CoFe2Mn2Ni (space group P4mm), lattice parameters set to Fe2CoPt2Ni values
functional: MS1
net moment: 2.62 μB/atom

O2Sn (space group I-4)
functional: PBEsol
lowest optical phonon at the zone centre (negative if imaginary): 32.09 cm⁻¹
mean electronic relative permittivity: 2.942
long-wavelength refractive index (mean over directions): 1.715
birefringence (extraordinary less ordinary index): 0.033
experiment: O2Sn (cassiterite, P42/mnm): size of the birefringence 0.098 (at 589 nm); O2Sn (rutile, P42/mnm): electronic permittivity 4, refractive index 2.006

solid hydrogen peroxide (HO), pressurized to 2 GPa
functional: HSE06+D3
volume: 7.2 Å³/atom
experiment: HO (P41212) at ambient pressure: volume 8.24 Å³/atom (diffraction)

Ca4Pd4ZnHg (space group C2/m)
functional: SOGGA
volume: 21.2 Å³/atom

Al2GaP2Sb (space group I-4m2), ε = -3.6% along [001], all other strain components zero
functional: DD-RSH-CAM
theoretical smallest direct gap: 1.627 eV

Pb3S3SeSn (space group R3m)
functional: HSE06
lattice constant a: 4.229 Å
lattice constant c: 41.45 Å
density: 7.105 g/cm³
mean distance to the nearest neighbour: 2.954 Å

Al3N8Sc5 (space group R-3m)
functional: HSE06
mean electron mass: 0.35 m_e

Al4CuRu (space group R-3m)
functional: MACE-MPA-0 (machine-learned potential)
elastic constant C44: 34.00 GPa
Poisson's ratio (Hill average): 0.328
longitudinal speed of sound in a polycrystal: 5.826 km/s
transverse speed of sound in a polycrystal: 2.950 km/s
elastic Debye temperature: 385.2 K

Li2SiS3 (space group Cc)
functional: PBEsol
volume: 19.1 Å³/atom

CdHgS2 (space group P-4m2), pressurized to 4 GPa
functional: M06-HF
theoretical band gap: 5.90 eV

Al2HgInZn2 (space group P4mm)
functional: HSE06
theoretical band gap: 0.00 eV

Ga2La3 (space group I4/mmm)
functional: PBEsol
volume: 26.8 Å³/atom

FH4K5 (space group R-3m), +2.4% [0001]/[11-20] shear strain
functional: SevenNet-0 (machine-learned potential)
lowest optical phonon at the zone centre (negative if imaginary): 45.80 cm⁻¹

Ga3MnRu4 (space group R-3m)
functional: PET-OMat-S (machine-learned potential)
remark: not the ground state
elastic constant C44: 86.91 GPa
Poisson's ratio (Hill average): 0.289
longitudinal speed of sound in a polycrystal: 5.656 km/s
transverse speed of sound in a polycrystal: 3.080 km/s
elastic Debye temperature: 427.5 K

TaRh (space group P4/nmm)
functional: r2SCAN
volume: 16.1 Å³/atom

InO3Sb (space group Pna2_1)
functional: r2SCAN
volume: 13.8 Å³/atom

Ba2FLaO3 (space group P4/nmm)
functional: rev-vdW-DF2
theoretical band gap: 2.49 eV

Bi3SbS3Te3 (space group Pm), -2.4% uniaxial strain along [010], other dimensions held
functional: ωB97X
theoretical smallest direct gap: 4.758 eV

CoPdSi (space group F-43m)
functional: r2SCAN
electron-phonon coupling constant λ: 0.148
electrons' mean free path at 300 K: 18.11 nm

Cu2Si (space group P-62m)
functional: HSE06
volume: 12.4 Å³/atom

ScHf3N2S2 (space group P3m1)
functional: PBEsol
energy of formation: -1.79 eV/atom

CoNi2Ta (space group Fmmm)
functional: PBEsol
density of states within about 0.4 eV of the Fermi level: 1.091 states/eV per atom

Al2Pd (space group Fm-3m), +6.75% [110]/[001] shear strain
functional: PET-MAD-S 1.6 (machine-learned potential)
remark: without LO-TO splitting
top optical phonon: 279 cm-1

AgCa2Y (space group P4mm)
functional: PET-OMAD-S (machine-learned potential)
elastic constant C44: 19.30 GPa
Poisson's ratio (Hill average): 0.265
longitudinal speed of sound in a polycrystal: 3.750 km/s
transverse speed of sound in a polycrystal: 2.121 km/s
elastic Debye temperature: 224.3 K

In2Al2AsSb3 (space group P-4m2)
functional: r2SCAN
hole mass (harmonic mean over directions): 0.130 m_e

AlP2 (space group P6/mmm)
functional: SOGGA
remark: doubtful: it relaxed to a cell whose proportions differ from the given one's by over 8%
volume: 14.6 Å³/atom

BaO2Zn (space group Cmcm), pressurized to 5 GPa
functional: r2SCAN
theoretical smallest direct gap: 2.981 eV

Al2MgS4 (space group R-3m)
functional: r²SCAN+D3(BJ)
remark: without LO-TO splitting
top optical phonon: 601 cm-1

Ag4S2Te2Ti (space group C2)
functional: PET-OMat-S (machine-learned potential)
transverse speed of sound in a polycrystal: 1.595 km/s
elastic Debye temperature: 179.7 K

Cu2Co2PtNi (space group P4/mmm)
functional: r²SCAN+SOC
net moment: 0.73 μB/atom

Hf2Si2TiZr (space group Fmm2)
functional: PET-OMAD-S (machine-learned potential)
shear modulus (Hill average): 80.44 GPa
Young's modulus (Hill average): 198.1 GPa
Poisson's ratio (Hill average): 0.231
longitudinal speed of sound in a polycrystal: 5.161 km/s
transverse speed of sound in a polycrystal: 3.052 km/s
elastic Debye temperature: 386.2 K

ScNiCuZn (space group F-43m)
functional: r2SCAN
volume: 13.9 Å³/atom